Calculated properties

Formula  Space group  System  Theory  Remark  Result  expt.
In$_2$GaPSb$_2$  No. 156  -  r²SCAN  -  E$_{form}$ -0.24 eV/atom  -
BiSb3Te6  P21/m  -  PET-MAD-S 1.6 (machine-learned potential)  -  bulk modulus K 19 GPa  BiSb3Te6 (alloy, R-3m): bulk modulus = 39 GPa (ultrasonic pulse-echo)
YCoAl2  Cmcm  (001) surface, 7.0 Å film  HSE  -  WF 3.93 eV  -
rhombohedral LaCuO$_3$  -  Hf$_\text{Cu}$, 1 in every 8 substituted  HSE  doubtful: the cells may differ in a second way, such as a distortion that only some of them made, so their differences needn't come from the stated change  substitution energy E$_{sub}$ -11.03 eV  -
RuCo$_4$Ag$_3$  No. 1  -  r²SCAN  doubtful: it relaxed to a cell whose proportions differ from the given one's by over 8%  DOS near E$_F$ (about ±0.4 eV) 0.723 states/eV per atom; spin polarization near the Fermi level -57.62 %; maximum spin magnetic moment on a single atom 2.072 Bohr magnetons  -
Hf3NiC  Cmcm  -  GGA-PBEsol  -  DOS near E$_F$ (about ±0.4 eV) 0.670 states/eV per atom  -
Mn$_3$Ir  No. 221  neutral C$_\text{i}$, supercell size: 32 atoms, chemical potential limit: Mn-rich  GGA-PBEsol  doubtful  formation energy E$_f$ -1.31 eV  -
CaMo$_2$O$_4$  No. 74  substitutional vanadium impurity at the Mo site, 1 in every 8 substituted  HISS  doubtful  theoretical widest band gap in the vicinity of the Fermi level 2.739 eV; theoretical highest occupied to lowest unoccupied eigenvalue gap 2.739 eV  -
Mg$_3$Y$_3$Rh$_2$Zn  No. 157  -  r2SCAN+SOC  -  DOS near E$_F$ (about ±0.4 eV) 0.616 states/eV per atom  -
AlB2-type ZrB2  P6/mmm  V substituting for Zr, 1 in 8  PET-OMAD-S (machine-learned potential)  -  substitution energy E$_{sub}$ 1.52 eV  -
KLiMnCl$_6$(11$\bar{2}$0) surface  No. 149  6.2 Å thick  r²SCAN  -  ionisation energy 7.51 eV  -
MgMn2Te4  I41/amd  neutral Mn vacancy, 28-atom cell, from the pure elements  GGA-PBEsol  -  formation energy E$_f$ 0.95 eV  -
In6N2P3Sb  Pm  neutral In-on-P antisite (site 1 of 3), 24-atom cell  r²SCAN  -  DOS near E$_F$ (about ±0.4 eV) 0.235 states/eV per atom  -
CaBe$_2$P$_2$  No. 164  -  LDA  doubtful: it includes the strain energy of another functional's geometry  E$_{form}$ -0.79 eV/atom  -
B$_4$P$_3$As(11$\bar{2}$0) surface  No. 156  6.5 Å thick  r²SCAN  -  surface energy per unit area 1.55 J m-2  -
CuCoGaO$_4$  No. 74  Ni$_\text{Co}$, 1 in every 4 substituted  r²SCAN  not the ground state  maximum spin magnetic moment on a single atom 2.756 Bohr magnetons  -
Ca$_2$PtO$_4$  No. 55  -  optB86b-vdW  -  theoretical band gap E$_g$ 1.06 eV  -
Ti$_2$WMoTe$_8$  No. 25  Nb$_\text{Mo}$, 1 in every 4 substituted  r2SCAN+rVV10  doubtful: it includes the strain energy of another functional's geometry  substitution energy E$_{sub}$ -0.85 eV  -
Sc$_4$AgZn(110) surface  No. 123  9.2 Å thick  v2-sregTM  -  WF 3.36 eV  -
Ti$_5$Pt$_3$Ni$_2$Ge$_5$  No. 5  P$_\text{Ge}$ (site 1 of 3), 1 in every 10 substituted  r2SCAN+SOC  doubtful: it includes the strain energy of another functional's geometry  substitution energy E$_{sub}$ 0.11 eV  -
PdNiGe  P4/nmm  -  AM05  -  DOS near E$_F$ (about ±0.4 eV) 0.229 states/eV per atom  -
Al2V2O7  C2/c  (001) surface, 9.7 Å film  r2SCAN+D3(BJ)-ATM  -  surface energy per unit area 1.36 J m-2  -
Ge$_5$Si(100) surface  No. 4  hydrogen-terminated film, 11.8 Å thick  r²SCAN  -  surface energy γ relative to the bulk crystal and gas-phase H$_2$ 0.256 J m-2  -
Mg$_3$La$_4$Y(110) surface  No. 123  13.6 Å thick  HSEsol  -  theoretical band gap E$_g$ 0.00 eV  -